Simulation summary

Compound & Symmetry & System & Functional & Remark & Result & experimental value \\
\hline
RbYTe2 & R3m & on the lattice of CsYTe2 & PBEsol & - & computed band gap 1.27 eV & - \\
rhombohedral Ba$_2$BiTaO$_6$ & - & biaxially strained by +1% in the (10$\bar{1}$0) plane & BLYP & doubtful: the cells may differ in a second way, such as a distortion that only some of them made, so their differences needn't come from the stated change & computed smallest direct gap 2.591 eV & Ba2BiTaO6 (R-3): band gap = 3.2 eV (film, 40 nm, optical absorption) \\
MgNbVO$_2$F$_8$ & Cm, #8 & - & rVV10 & - & computed band gap 2.59 eV & - \\
Zr$_3$RhPd$_2$Al$_3$ & P$\bar{6}$2m, #189 & - & r²SCAN & - & density 7.053 g/cm³; mean distance to the nearest neighbour 2.673 Å; lattice constant a 7.170 Å; lattice constant c 3.545 Å; mean distance from the Rh site to its 9 nearest neighbours 2.653 Å & - \\
In$_4$N$_3$P & Cm, #8 & - & r²SCAN & - & mean distance from N to its 4 nearest neighbours 2.213 Å & - \\
Cu4SnGeS6 & Cm & - & r²SCAN & - & mean distance from Ge to its 4 nearest neighbours 2.289 Å; mean distance from Sn to its 4 nearest neighbours 2.454 Å & - \\
ScInO3 & Pnma & - & r2SCAN+D3(BJ) & - & mean electron mass 0.44 electron masses & - \\
RuLiZn2 & Fm-3m & - & HSE06 & - & computed band gap 0.00 eV & - \\
RbBrF2 & P63/mmc & - & PBEsol & - & volume 27.0 Å³ per atom & - \\
Ag$_3$Au$_2$Zn & P4/mmm, #123 & - & v2-sregTM & - & density of states within about 0.2 eV of the Fermi level 0.285 states/eV per atom & - \\
SrSnF$_6$ & Fm$\bar{3}$m, #225 & - & r2SCAN+SOC & - & mean electron mass 0.71 electron masses & - \\
KAgCl$_2$ & R$\bar{3}$m, #166 & - & LDA & - & computed band gap 3.51 eV & - \\